DFT results

compound & symmetry & case & functional & remark & result & observed \\
\hline
Co2Pt & Fd-3m & two-up, two-down spin sequence & vdW-DF2 & - & net magnetic moment 0.00 μB per atom & - \\
NaInSe2 & I-42d & - & DFT-r2SCAN & - & volume 30.3 Å³ per atom & NaInSe2 (R-3m): volume 23.79 Å³/atom (diffraction) \\
Al2Ga4N3AsP2 & R3 & +0.8% isotropic strain within the (0001) plane & MACE-MPA-0 (machine-learned potential) & - & volume 16.0 Å³ per atom & - \\
Co2Pd3 & C2/m & - & MACE-MPA-0 (machine-learned potential) & - & lowest optical phonon at the zone centre (negative if imaginary) 115.1 cm⁻¹ & - \\
AlCu3ScO6 & R3m & - & MACE-MPA-0 (machine-learned potential) & - & elastic constant C44 19.65 GPa; Poisson's ratio (Hill average) 0.420; longitudinal speed of sound in a polycrystal 6.357 km/s; transverse speed of sound in a polycrystal 2.357 km/s; elastic Debye temperature 355.1 K & - \\
TiTe2 & Pa-3 & - & rev-vdW-DF2 & - & net magnetic moment 0.06 μB per atom & - \\
SnGe & Amm2 & - & MS2 & doubtful: it includes the strain energy of another functional's geometry & formation energy 0.12 eV per atom & - \\
Ga3In5Se7S & P3m1 & +1.6% isotropic strain within the (0001) plane & MACE-MPA-0+D3(BJ) (machine-learned potential) & - & energy relative to the unstrained cell 4.118 meV/atom; mean in-plane stress, positive in tension 1.437 GPa & - \\
Sr2PtNi3 & R-3m & - & DFT-HSE06 & - & elastic constant C33 149.6 GPa; elastic constant C44 36.60 GPa; Poisson's ratio (Hill average) 0.318; longitudinal speed of sound in a polycrystal 4.023 km/s; transverse speed of sound in a polycrystal 2.081 km/s; elastic Debye temperature 266.9 K & - \\
Pb2Zn2SSe3 & P3m1 & - & DFT-HSE06 & - & density 5.792 g/cm³; mean distance to the nearest neighbour 2.599 Å; lattice constant a 4.117 Å; lattice constant c 15.90 Å; mean distance from the Zn site to its 4 nearest neighbours 2.486 Å & - \\
SnCoTa & P-62m & - & DFT-r2SCAN & doubtful: the average over energy may be far from the value at the Fermi level itself, and can even change the other way & density of states within about 0.2 eV of the Fermi level 0.599 states/eV per atom & - \\
C4H10N2O4 & Pccn & -2% isotropic strain within the (010) plane & r2SCAN+D3(BJ) & - & lattice constant a 7.472 Å; lattice constant b 8.667 Å; lattice constant c 10.02 Å; density 1.537 g/cm³; mean distance to the nearest neighbour 1.119 Å; shortest distance from O to its first shell of neighbours 1.246 Å & C4H10N2O4 (Pccn): a = 7.782, b = 8.642, c = 10.23 Å (293 K, diffraction, on the paper's own axes) \\